Computed values

At the PBEsol level, Ge2Si2C (space group Imm2, No. 44) (biaxially strained by -3.6% in the (100) plane) shows a DOS within ~0.2 eV of E_F of 0.095 states/eV per atom, an E_strain of 25.88 meV atom⁻¹ and a half-trace of the in-plane stress tensor (compression negative) of -7.143 GPa.
At the PBEsol level, Ni5Mn (space group P-62m, No. 189) shows a DOS within ~0.2 eV of E_F of 1.413 states/eV per atom, a near-E_F spin polarization of -26.58 %, an arithmetic mean of the Voigt and Reuss shear moduli of 90.24 GPa, a Young's modulus (Voigt–Reuss–Hill average) of 235.5 GPa, an elastic stiffness coefficient c11 of 325.1 GPa and an elastic stiffness coefficient c12 of 142.7 GPa.
At the HSEsol level, PtCo2Pd (space group P3m1) (on the lattice of FeCo2Pd) shows a DOS within ~0.2 eV of E_F of 0.535 states/eV per atom, a near-E_F spin polarization of -56.66 % and a maximum spin magnetic moment on a single atom of 2.174 Bohr magnetons.
According to r2SCAN, Ag8Cu (space group C2/m) (+4.5% biaxial strain in the (100) plane, other dimensions held) has a DOS within ~0.2 eV of E_F of 0.263 states/eV per atom, an E_strain of 42.89 meV atom⁻¹ and a half-trace of the in-plane stress tensor (compression negative) of 8.018 GPa.
At the WC level, Sn2In2Au5 (space group P-3m1, No. 164) shows a DOS within ~0.2 eV of E_F of 0.347 states/eV per atom.
According to r2SCAN+rVV10, Ni2Sr2As2N (space group C2/m, No. 12) (+2% [001] uniaxial strain) has a DOS within ~0.2 eV of E_F of 0.589 states/eV per atom.
At the PBEsol level, U2Pd2Sn (space group P4/mbm) shows a DOS within ~0.2 eV of E_F of 3.043 states/eV per atom, a near-E_F spin polarization of 75.54 % and a maximum spin magnetic moment on a single atom of 1.834 Bohr magnetons. Experimentally, U2Pd2Sn (P4/mbm) has an ordered moment of 1.89 μB (for U).
According to PBEsol, SnSi4CGe4 (space group I-4m2, No. 119) (+6.75% shear, axes [110] and [001]) has a DOS within ~0.2 eV of E_F of 0.211 states/eV per atom, an E_strain of 16.15 meV atom⁻¹ and a stress in shear of 3.646 GPa.
According to r2SCAN, AlPdCl6 (space group P-1, No. 2) (at the lattice parameters of PdGaCl6) (remark: doubtful: the average over energy may be far from the value at the Fermi level itself, and can even change the other way) has a DOS within ~0.2 eV of E_F of 0.656 states/eV per atom.
According to LDA, SrCd5Bi4 (space group P-3m1) has a DOS within ~0.2 eV of E_F of 0.282 states/eV per atom.
At the r2SCAN level, FeNb6Sb2 (space group P-62m, No. 189) shows a DOS within ~0.2 eV of E_F of 0.662 states/eV per atom.
At the WC level, Ag3Li (space group Pm-3m, No. 221) (remark: doubtful) shows a DOS within ~0.2 eV of E_F of 0.274 states/eV per atom.
At the HSE06 level, Al3Pu (space group Pm-3m, No. 221) (remark: not the ground state; doubtful) shows a DOS within ~0.2 eV of E_F of 0.908 states/eV per atom, a near-E_F spin polarization of 61.71 % and a maximum spin magnetic moment on a single atom of 4.831 Bohr magnetons.
According to HSE06, Bi2In2Cs2S (space group I4/mmm, No. 139) has a DOS within ~0.2 eV of E_F of 0.361 states/eV per atom.
At the r2SCAN level, La3CuZn2CdSi2 (space group Amm2) shows a DOS within ~0.2 eV of E_F of 0.335 states/eV per atom.
According to mBEEF, L12 TiPd3 (space group Pm-3m) (remark: doubtful: the average over energy may be far from the value at the Fermi level itself, and can even change the other way) has a DOS within ~0.2 eV of E_F of 0.394 states/eV per atom and a mean Fermi velocity ⟨v_F⟩ of 2.549 10⁵ m/s.
At the rev-vdW-DF2 level, Sn2MoS2Se4 (space group C2/m, No. 12) shows a DOS within ~0.2 eV of E_F of 0.523 states/eV per atom and a maximum spin magnetic moment on a single atom of 0.473 Bohr magnetons.
According to PBEsol, ZnFeSr2O6 (space group Fm-3m, No. 225) has a DOS within ~0.2 eV of E_F of 0.453 states/eV per atom and a near-E_F spin polarization of -79.07 %.
According to optB88-vdW, Al4IrCaSi2 (space group P4/mmm, No. 123) (+1.2% shear, axes [100] and [001]) has a DOS within ~0.2 eV of E_F of 0.205 states/eV per atom, an E_strain of 0.419 meV atom⁻¹ and a stress in shear of 0.609 GPa.
According to HSE06, GaBa3O (space group Pm-3m, No. 221) has a DOS within ~0.2 eV of E_F of 0.803 states/eV per atom.
According to r2SCAN, In2Zn (space group Fm-3m, No. 225) has a DOS within ~0.2 eV of E_F of 0.347 states/eV per atom, an arithmetic mean of the Voigt and Reuss shear moduli of 15.16 GPa, a Young's modulus (Voigt–Reuss–Hill average) of 41.30 GPa, an elastic stiffness coefficient c11 of 71.97 GPa, an elastic stiffness coefficient c12 of 38.96 GPa and an elastic stiffness coefficient c44 of 14.32 GPa.
According to LDA, NiPdGe2 (space group P4mm, No. 99) (at the lattice parameters of PdNiSi2) has a DOS within ~0.2 eV of E_F of 0.281 states/eV per atom and a mean Fermi velocity ⟨v_F⟩ of 6.659 10⁵ m/s.
According to PBEsol, Co7Pt (space group P-6m2, No. 187) has a DOS within ~0.2 eV of E_F of 0.831 states/eV per atom, a near-E_F spin polarization of -59.20 % and a maximum spin magnetic moment on a single atom of 1.718 Bohr magnetons.
At the PBEsol level, Al5Pt4Ni (space group P3m1, No. 156) shows a DOS within ~0.2 eV of E_F of 0.413 states/eV per atom.
According to HSE06, Zn2CuCdSe4 (space group I-42m, No. 121) (at the lattice parameters of MgCuZn2Se4) has a DOS within ~0.2 eV of E_F of 0.455 states/eV per atom.
At the PBEsol level, Os3Mo (space group Pmmn, No. 59) (biaxially strained by -0.75% in the (100) plane) shows a DOS within ~0.2 eV of E_F of 0.769 states/eV per atom, an E_strain of 4.095 meV atom⁻¹ and a half-trace of the in-plane stress tensor (compression negative) of -6.289 GPa.
At the LDA level, Fe2Pd6CuAg (space group Cm) shows a DOS within ~0.2 eV of E_F of 0.687 states/eV per atom, a near-E_F spin polarization of -46.91 % and a maximum spin magnetic moment on a single atom of 3.070 Bohr magnetons.
According to PBEsol, In5CN4 (space group I4/m, No. 87) has a DOS within ~0.2 eV of E_F of 0.451 states/eV per atom.
At the rMS-RPBEl level, MoHfSr2O6 (space group Fm-3m, No. 225) (at the lattice parameters of Ba2HfMoO6) (remark: doubtful: the cells may be in different spin or electronic states, so their differences needn't come from the stated change) shows a DOS within ~0.2 eV of E_F of 0.325 states/eV per atom.
According to HSE06, Ti2S (space group P6_3/mmc, No. 194) has a DOS within ~0.2 eV of E_F of 0.419 states/eV per atom.
According to PBEsol, Ti2VRuN4 (space group P-6m2) has a DOS within ~0.2 eV of E_F of 0.316 states/eV per atom.
According to r2SCAN+rVV10, Cu6MnMo (space group P-6m2, No. 187) (remark: not the ground state) has a DOS within ~0.2 eV of E_F of 0.553 states/eV per atom, a near-E_F spin polarization of -18.49 % and a maximum spin magnetic moment on a single atom of 4.118 Bohr magnetons.